Simulation summary

At the AM05 level, a (10-10) slab of Mg2Sc (space group P63/mmc, hexagonal) (5.5 Å film) shows a workfunction of 2.76 eV.
According to HSE06@PBE, a (001) slab of rocksalt YN (space group Fm-3m, cubic) (14.7 Å film) has a calculated E_g (direct) of 1.320 eV. When bulk YN (Fm-3m) is measured, the smallest direct gap is 1.45 eV (powder, optical absorption edge).
According to DFT (PBEsol), a neutral O vacancy (next to 1 Nb and 1 Zr) in Ba2ZrNbO6 (space group P4/mmm) (30-atom cell) has an electronic density of states near the Fermi level (within about 0.4 eV) of 0.270 states/eV per atom.
According to r2SCAN meta-GGA, a (111) slab of awaruite (FeNi3) (8.1 Å film) has a highest spin magnetic moment among all atomic sites of 3.188 μB.
According to rev-vdW-DF2, lautite (CuAsS) (space group Pnma) has an electronic density of states near the Fermi level (within about 0.4 eV) of 0.100 states/eV per atom.
According to DFT (PBE), the (110) surface of Nb3NiZn (space group I4mm) (9.3 Å film) has a workfunction of 4.53 eV.
According to optB86b-vdW, a 2D form of BP has an electron affinity χ of 4.30 eV.
According to DFT (PBEsol), ZnAl2O4 (space group Cmcm, orthorhombic) has a cell parameter a of 2.785 Å, a lattice constant b of 9.206 Å, a lattice parameter c of 9.493 Å, a theoretical density of 5.003 g/cc, a ⟨d_NN⟩ of 1.911 Å and an average nearest-neighbor distance around Zn (CN = 6) of 2.161 Å. Experimentally, ZnAl2O4 (gahnite, Fd-3m) has a density of 4.62 g/cm³ (298 K, specific gravity).
At the DFT (PBE) level, a slab cut parallel to the (001) plane of Au3Ag2 (about 7 Å thick ({110} on the underlying cubic axes), with Zn for the outermost Ag) shows a workfunction of 3.56 eV.
According to DFT (PBE), LaY5Nb2O14 (space group C2/m) (remark: doubtful) has an electron effective mass of 1.70 m_0.
At the PET-OMAD-S (machine-learned potential) level, Hf substituting for Zr in ZrAg (space group R-3m) (1 in 16) shows a ΔE_sub of 0.07 eV.
According to DFT (PBE), a (010) slab of WGeSi (space group Cmcm, orthorhombic) (16.1 Å film) has a surface energy per unit area of 1.84 J m⁻².
According to PBEsol+D3(BJ), N substituting for O in wurtzite ZnO (space group P63mc) (1 in 18) has a M_tot per cell of 0.934 μB and a highest spin magnetic moment among all atomic sites of 0.305 μB.
According to DFT (PBE), a (110) slab of Li3Cd (space group Fm-3m, cubic) (9.3 Å film) has an electronic density of states near the Fermi level (within about 0.2 eV) of 0.557 states/eV per atom.
At the HSEsol level, a slab cut parallel to the (100) plane of TiO2 (about 12 Å thick) shows an IP of 7.06 eV.
At the r²SCAN+D3(BJ)-ATM level, a (10-11) slab of rhombohedral Bi (space group R-3m, rhombohedral) (15.1 Å film) shows a surface energy per unit area of 0.46 J m⁻². Experimentally, Bi (phase not stated) has a mean surface energy of 0.55 J/m² (523 K).
According to AM05, Hf2TiMoSi8 (space group P2, monoclinic) has an electronic density of states near the Fermi level (within about 0.4 eV) of 0.310 states/eV per atom.
At the DFT (PBEsol) level, Zn substituting for Au in Au (space group Fm-3m) (1 in 27) (remark: doubtful) shows a ΔE_sub of -0.40 eV.
At the r2SCAN meta-GGA level, Ba4Ti2PtO10 (space group Cmce) shows a calculated largest energy gap near the Fermi level of 2.390 eV and a calculated HOMO-LUMO gap of 2.390 eV.
At the RPBE+D3 level, Lu2Al2GeSi (space group Imm2, orthorhombic) shows an electronic density of states near the Fermi level (within about 0.2 eV) of 0.190 states/eV per atom.
At the PBE+D3(BJ) level, iodine on the sulfur site (site 4 of 4) in MoSSe (space group Cm, monoclinic) (1 in 8) shows a cell parameter a of 25.95 Å, a lattice constant b of 3.230 Å, a lattice parameter c of 5.597 Å, a mean distance between the dopant and its 3 nearest neighbours of 2.767 Å and a change in cell volume per atom of 3.240 %.
According to PBEsol+D3(BJ), a neutral fluorine vacancy defect in rhombohedral AlF3 (32-atom cell) has a M_tot per cell of 1 μB and a highest spin magnetic moment among all atomic sites of 0.351 μB.
According to DFT (PBEsol), a neutral niobium self-interstitial in NbP (space group P-6m2, hexagonal) (36-atom cell) has a maximum host-atom displacement Δr_max of 1.650 Å.
According to PBE+D3(BJ), a neutral nitrogen vacancy defect (site 3 of 4) in ordered Ge1.5Sn1.5N4 (space group C2, monoclinic) (28-atom cell) (remark: doubtful: the moment doesn't fit the electron count, so bands are partly filled on this k-mesh) has a calculated largest energy gap near the Fermi level of 0.497 eV and a calculated HOMO-LUMO gap of 0.000 eV.
According to DFT (PBEsol), the (001) surface of wolframite-type ScNbO4 (space group P2/c) (7.6 Å film) has a calculated bandgap energy of 2.78 eV. In the lab, ScNbO4 (P2/c) shows an optical gap of 4.8 eV (from a fit with excitons, not a Tauc plot, at room temperature, by diffuse reflectance, on a powder).
At the PBE+D3(BJ) level, a 2D form of Nb3MoS8 (space group Cm, monoclinic) (1 layer) shows a workfunction of 5.98 eV.
At the DFT (PBEsol) level, the (110) surface of LiAg2Ge (space group Fm-3m) (6.8 Å film) (remark: doubtful: it includes the strain energy of another functional's geometry) shows a surface energy per unit area of 0.89 J m⁻².
At the DFT (PBE) level, K4Na2Al2As3P (space group Cm) shows a polycrystalline shear modulus in the Voigt-Reuss-Hill approximation of 14.82 GPa, an E_VRH of 36.34 GPa, a frequency of the highest optical mode at Γ in the computed cell of 351.5 cm⁻¹, a mixing energy relative to K2NaAlAs2 and K2NaAlP2 in the Ibam structure of 1.013 meV/atom, a ν (Hill average) of 0.226 and a v_L (polycrystal) of 4.027 km s⁻¹.
According to DFT (PBE), K2O (space group P-3, trigonal) has a formation energy from the elements of -0.95 eV per atom. In experiments on K2O (Fm-3m), the formation enthalpy is -361.5 kJ/mol (298 K).
At the DFT (PBEsol) level, sulfur on the nitrogen site (next to 4 Mo and 2 Nb) in NbMoN2 (space group Imm2, orthorhombic) (25% S) shows a cell parameter a of 3.003 Å, a lattice constant b of 11.73 Å, a lattice parameter c of 5.209 Å, a mean distance between the dopant and its 6 nearest neighbours of 2.462 Å and a change in cell volume per atom of 12.55 %.
At the DFT (PBEsol) level, a neutral oxygen vacancy defect (next to 2 Hf and 1 V) in Hf2TiVO8 (space group P2/m, monoclinic) (24-atom cell) shows an electronic density of states near the Fermi level (within about 0.4 eV) of 0.316 states/eV per atom, a spin polarization ratio near the Fermi energy of 84.21 %, a M_tot per cell of 4 μB and a highest spin magnetic moment among all atomic sites of 1.255 μB.
At the PET-MAD-S 1.6 (machine-learned potential) level, a (010) slab of orthorhombic PtSi (space group Pnma, orthorhombic) (10.8 Å film) shows a surface energy per unit area of 1.60 J m⁻².